DFT results

Formula & Space group & Case & experiment & Theory & Atomic volume [Å3/atom] \\
\hline
Ba4Nb2O17Rb4TiW & #1 & - & - & r2SCAN & 18.5 \\
Ag6Al5BO24Si6 & #3 & - & - & HSE06 & 17.4 \\
O8ScY3 & #12 & - & - & r2SCAN+rVV10 & 12.4 \\
KMoSe6TaW & #174 & non-spin-polarized & - & r2SCAN+rVV10 & 25.1 \\
GdN2Sc & #166 & - & - & r2SCAN & 13.3 \\
C2HfSn2Ti2 & #166 & - & - & r2SCAN & 15.6 \\
As6Ca6Cu5Ni & #189 & - & - & HSE06 & 20.3 \\
ILaP & #12 & - & - & vdW-DF3-opt2 & 33.2 \\
Tc7CN2 & P-6m2 & - & - & r2SCAN & 11.5 \\
CaO5V2 & #59 & - & - & r2SCAN & 12.4 \\
MoO7Si2 & #13 & - & - & r2SCAN+U+rVV10 & 12.1 \\
AlH6LiNa2 & #14 & - & - & r2SCAN & 9.7 \\
CoCuGaZn & #216 & - & - & r2SCAN & 12.4 \\
Al4PtRu2 & #139 & - & - & r2SCAN & 13.7 \\
Ti3MoN4 & I4/mmm & - & - & r2SCAN & 9.6 \\
CuMoO4-III & P-1 & - & volume 11.13 Å³/atom (diffraction) & r2SCAN+U+rVV10 & 10.9 \\